Simulation summary

Q: What does DFT-PBEsol give for a slab cut parallel to the (10-10) plane of Pt2RuSc3 (~12 Å slab cut parallel to {211} of the cubic parent structure, with Pd occupying the outermost Pt sites)?
A: The vacuum work function is 3.45 eV.

Q: What does DFT-HSE06 give for the (11-20) surface of Ba2Zn2SiSn (P-6m2) (4.5 Å film)?
A: The VBM depth below vacuum is 3.13 eV.

Q: What does DFT-HSE06 give for Al replacing Ge in monoclinic InZnGeN3 (P21, monoclinic) (on 1 of 6 sublattice sites) (remark: doubtful: a missing or small moment may come from starting with too little spin, or none)?
A: The calculated max. energy gap near EF is 2.122 eV and the calculated energy of the lowest unoccupied state relative to the highest occupied state is 0.000 eV.

Task: estimate the HISS result for orthorhombic Pb3S2Se (Immm, orthorhombic).
Answer: calculated minimum direct band gap 0.971 eV

Q: What does HISS give for the (010) surface of HfAu5 (Cmmm) (6.0 Å film)?
A: The calculated bandgap is 0.00 eV.

Q: What does DFT-r2SCAN give for the (10-10) hexagonal Al3PdTa2 surface (P63/mmc, hexagonal) (8.9 Å thick film)?
A: The vacuum work function is 4.17 eV.

Q: What does r²SCAN+rVV10 give for Mn substituting for Nb in Nb3Rh (Pm-3n) (1 in 24)?
A: The D(E) averaged from about 0.4 eV below to about 0.4 eV above EF is 0.796 states/eV per atom, the spin polarization around the Fermi energy is 2.76 % and the maximum local spin moment is 3.437 Bohr magnetons.

Task: estimate the DFT-PBEsol result for Ag4Al (C2/m).
Answer: D(E) averaged from about 0.4 eV below to about 0.4 eV above EF 0.281 states/eV per atom

Task: estimate the DFT-r2SCAN result for a neutral Ta vacancy in rhombohedral TaFeMg2O6 (R3, rhombohedral) (40-site supercell) (remark: not the ground state).
Answer: net μ_spin per cell 15 Bohr magnetons and maximum local spin moment 4.001 Bohr magnetons

Task: estimate the DFT-HSE06 result for monoclinic BaHBrCl (Pm, monoclinic).
Answer: calculated bandgap 6.23 eV

Task: estimate the PET-OMAD-S (machine-learned potential) result for Zn replacing Al (site 1 of 2) in trigonal Al3Sc9O2 (P-3m1, trigonal) (on 1 of 6 sublattice sites).
Answer: substitutional energy 0.43 eV

Task: estimate the DFT-PBEsol result for Ti substituting for Hf in YHfB4 (P-3m1) (1 in 9).
Answer: D(E) averaged from about 0.4 eV below to about 0.4 eV above EF 0.230 states/eV per atom

Task: estimate the DFT-r2SCAN result for Zn substituting for Pd (site 4 of 5) in Sc3Pd12In (P4/mmm) (4.17% Zn).
Answer: D(E) averaged from about 0.4 eV below to about 0.4 eV above EF 0.483 states/eV per atom

Task: estimate the DFT-PBEsol result for orthorhombic RhBa3 (Cmcm, orthorhombic).
Answer: formation energy -0.14 eV/atom

Task: estimate the DFT-r2SCAN result for tetragonal ZrHfSi2 (P4/mmm, tetragonal).
Answer: average volume per atom 19.4 Å³/atom

Q: What does DFT-r2SCAN give for a neutral Ti-on-Ta antisite in Ti2TaNbC3 (R3m) (28-atom cell, from the pure elements)?
A: The E_form is -0.52 eV.

Q: What does DFT-HSE06 give for a (10-10) film of AuGa (about 10 Å thick)?
A: The calculated bandgap is 0.00 eV.

Q: What does HSE03 give for the (311) face-centered cubic iridium surface (3.5 Å thick film)?
A: The vacuum work function is 5.15 eV.
When Ir (fcc, Fm-3m) is measured, the work function is 5.27 eV (298 K).

Task: estimate the r²SCAN+SOC result for the (11-20) rhombohedral Hf2AsP surface (R3m, rhombohedral) (9.1 Å thick film).
Answer: vacuum work function 4.06 eV

Q: What does DFT-HSE06 give for pyrite-type tin(IV) oxide (Pa-3, cubic)?
A: The calculated max. energy gap near EF is 2.656 eV and the calculated energy of the lowest unoccupied state relative to the highest occupied state is 2.656 eV.
Experiment gives SnO2 (P42/mnm) a band gap of 3.6 eV (300 K, optical).

Task: estimate the DFT-r2SCAN result for AgAuC2N2S2 (Cc).
Answer: hole effective mass (harmonic mean over directions) 1.150 m₀ and AgCNS–AuCNS mixing energy (C2/c endmembers as reference) 2.236 meV per atom

Task: estimate the MACE-MPA-0 (machine-learned potential) result for monoclinic Cd2SrK2O4 (C2/m, monoclinic).
Answer: Hill shear modulus 23.71 GPa, aggregate Young's modulus Y (VRH) 60.09 GPa, VRH Poisson's ratio 0.267, polycrystalline P-wave velocity 4.202 km s⁻¹, S-wave velocity of the polycrystalline material 2.369 km s⁻¹ and elastic Debye temperature θD 289.8 K

Task: estimate the r²SCAN+SOC result for MgAg6Bi (P-6m2).
Answer: D(E) averaged from about 0.4 eV below to about 0.4 eV above EF 0.319 states/eV per atom

Task: estimate the ωB97X result for monoclinic PtSn2Se4S2 (C2/m, monoclinic).
Answer: calculated bandgap 5.74 eV

Task: estimate the DFT-PBEsol result for the (110) monoclinic Pb3S2Br2 surface (C2/m, monoclinic) (8.0 Å thick film).
Answer: VBM depth below vacuum 5.51 eV

Q: What does OFR2 give for tetragonal Fe2ThGe2 (I4/mmm, tetragonal)?
A: The D(E) averaged from about 0.4 eV below to about 0.4 eV above EF is 0.746 states/eV per atom.

Q: What does DFT-HSE06 give for the (100) tetragonal GaAgLa6 surface (I4/mmm, tetragonal) (8.0 Å thick film) (remark: doubtful: it includes the strain energy of another functional's geometry)?
A: The surface energy γ is 0.70 J/m2.

Q: What does DFT-r2SCAN give for orthorhombic AlMoNb2 (Ama2, orthorhombic)?
A: The D(E) averaged from about 0.4 eV below to about 0.4 eV above EF is 1.046 states/eV per atom.

Task: estimate the r²SCAN+D3(BJ) result for Mg8PSe7 (Imma) (middle pair) (remark: doubtful: it includes the strain energy of another functional's geometry).
Answer: binding energy Eb of the defect pair (negative for attraction) -0.037 eV

Task: estimate the PET-OMAD-S (machine-learned potential) result for monoclinic Zn3Pt8 (C2/m, monoclinic).
Answer: elastic Debye temperature θD 238.8 K

Task: estimate the DFT-PBEsol result for Ni replacing Co in tetragonal Al2CoLaMg (P4/mmm, tetragonal) (on 1 of 8 sublattice sites).
Answer: D(E) averaged from about 0.4 eV below to about 0.4 eV above EF 0.438 states/eV per atom

Q: What does SG4 give for Bi replacing Ti in trigonal Ti6N2O (P-31m, trigonal) (doped with 5.56% bismuth)?
A: The D(E) averaged from about 0.4 eV below to about 0.4 eV above EF is 0.662 states/eV per atom.